Simulation summary

* Bi3Sn6I2Cl (C2/m), P = 0.5 GPa: PET-OMat-S (machine-learned potential) volume 34.3 Å³ per atom
* PdWS3Se (P3m1), at 4.5 GPa: rev-vdW-DF2 volume 17.6 Å³ per atom
* ZnO (zinc oxide) (F-43m): PW91 volume 12.2 Å³ per atom [experiment: ZnO (P63mc): volume 11.80 Å³/atom (diffraction)]
* CdMg3S4 (P-43m): DFT-PBEsol volume 23.1 Å³ per atom
* ZrHf4N5 (R-3m), ε_biax = -1.5% in the (0001) plane: DFT-PBE volume 11.5 Å³ per atom
* Ni4FeLa (P-6m2): CHGNet 0.3.0 (machine-learned potential) volume 14.5 Å³ per atom
* TiTaC2 (P4/mmm): PET-OMat-S (machine-learned potential) volume 10.7 Å³ per atom
* HfSiC2 (P3m1), under uniaxial strain of +1% in the [0001] direction: DFT-r2SCAN volume 13.1 Å³ per atom
* PbIr3 (Pm-3m): rev-vdW-DF2 volume 16.6 Å³ per atom
* GaIn2P3 (Cmcm): DFT-PBEsol volume 22.9 Å³ per atom
* BiInCo4 (P-6m2): SevenNet-0 (machine-learned potential) volume 14.6 Å³ per atom
* Al4Ba (I4/mmm), ε_biax = +3% in the (001) plane: DFT-r2SCAN volume 24.6 Å³ per atom
* CuCoTi2 (P4/mmm), ε_biax = +0.5% in the (100) plane: EAM (force field) volume 14.5 Å³ per atom
* ZnMg2Se2Te (Immm): DFT-PBEsol volume 21.3 Å³ per atom
* Co3Pd (R-3m), ε_biax = -2.25% in the (0001) plane: DFT-PBE volume 11.8 Å³ per atom
* Cu3ScSe3 (R-3), P = 10 GPa: DFT-r2SCAN volume 16.6 Å³ per atom
* Hf2RuNi (P4/mmm): MACE-MPA-0 (machine-learned potential) volume 16.6 Å³ per atom
* Fe4CoPt2Ni (Amm2): EAM (force field) volume 11.7 Å³ per atom
* L11 PtCu (R-3m), +1% biaxial strain in the (0001) plane: DFT-PBE volume 14.3 Å³ per atom
* Cu7Ag2NiIr2 (Pmm2): r2SCAN+rVV10 volume 12.7 Å³ per atom
* GaIn3PAs3 (R3m), under uniaxial strain of -1.5% in the [11-20] direction: PW91 volume 27.6 Å³ per atom
* TiZrMg2S6 (R3): DFT-PBE volume 20.4 Å³ per atom
* ZrTi2 (P6/mmm), +1.5% biaxial strain in the (0001) plane: EAM (force field) volume 20.0 Å³ per atom
* V2Ag2MgF14 (C2/m): PBE+U volume 13.6 Å³ per atom